PBEsol run on heterosite iron phosphate (remark: not the ground state) finished: net magnetic moment = 0.78 μB/atom
r2SCAN run on manganese(II) oxide (MnO) (space group R3̄m, rhombohedral), (0001) plane strained biaxially by -1.5% finished: net magnetic moment = 0.00 μB/atom
PBE+rVV10L run on S3 Se1 Sn1 V1 (space group P3m1, trigonal) finished: net magnetic moment = 0.17 μB/atom
LDA run on MnPtNi6 (space group P4/mmm) finished: net magnetic moment = 0.80 μB/atom
PBE+U run on F12 Na1 Rb2 V3 (space group R3̄m, rhombohedral) finished: net magnetic moment = 0.33 μB/atom
PBE run on Lu1 O6 Sc1 Ti2 (space group P3̄m1, trigonal) finished: net magnetic moment = 0.06 μB/atom
PBE run on Eu1 Ge2 Ni2 (space group I4/mmm, tetragonal) finished: net magnetic moment = 1.38 μB/atom
PBEsol run on Li1 Mn2 O3 (space group C2/c, monoclinic), biaxially strained by +3% in the (100) plane, cell otherwise fixed (remark: not the ground state) finished: net magnetic moment = 1.39 μB/atom
r2SCAN run on cubic perovskite potassium nickel trifluoride (space group Pm3̄m, cubic), (001) plane strained biaxially by +3% finished: net magnetic moment = 0.00 μB/atom
HSE03 run on Mn2 S3 Zn1 (space group C2/m, monoclinic), Immm-ordered (remark: not the ground state) finished: net magnetic moment = 1.67 μB/atom
TPSS run on Co1 Fe2 Ni1 (space group P4/mmm, tetragonal) finished: net magnetic moment = 1.96 μB/atom
r2SCAN+rVV10 run on B2 CoFe (space group Pm-3m), at 4.5 GPa finished: net magnetic moment = 2.39 μB/atom; vs expt.: CoFe (Pm-3m): net moment 2.42 μB/atom (at room temperature, by vibrating sample magnetometry, on an annealed powder)
PBEsol run on crednerite (CuMnO₂) (remark: not the ground state) finished: net magnetic moment = 1.00 μB/atom
PBE+U run on h-lutetium manganite (space group P6₃cm, hexagonal) finished: net magnetic moment = 0.00 μB/atom
PBEsol run on Mn1 Ni2 Si1 (space group Fm3̄m, cubic) finished: net magnetic moment = 0.93 μB/atom
PBE+U run on F6 Mn2 Ni1 (space group P4₂/mnm, tetragonal) finished: net magnetic moment = 0.00 μB/atom
PBE+U run on Gd2Re2O7Br2 (space group C2/m) finished: net magnetic moment = 1.14 μB/atom
PBEsol run on Co6 Fe1 Mn1 (space group P4/mmm, tetragonal), at 3 GPa finished: net magnetic moment = 0.67 μB/atom
AM05 run on Fe1 Ir2 Sn3 (space group Cmmm, orthorhombic), constrained to the FeCo₂Sn₃ lattice finished: net magnetic moment = 0.23 μB/atom
TPSS run on full-Heusler Co₂MnSi finished: net magnetic moment = 1.25 μB/atom; vs expt.: saturation moment per atom 1.27 μB (full-Heusler, bulk)
LDA run on FeNi (space group R-3m), on the lattice of FePd finished: net magnetic moment = 1.76 μB/atom; vs expt.: unstrained Fe0.5Ni0.5 (alloy, Fm-3m): saturation moment per atom 1.65 μB (magnetisation)
LDA run on Ag2 Ce1 Ga2 (space group I4/mmm, tetragonal), constrained to the CeIr₂Ga₂ lattice finished: net magnetic moment = 0.08 μB/atom
PBEsol run on Co4 Fe3 Ni4 Pt1 (space group Pmm2, orthorhombic) finished: net magnetic moment = 1.43 μB/atom
LAK run on B2 TiCo (space group Pm3̄m, cubic) finished: net magnetic moment = 0.44 μB/atom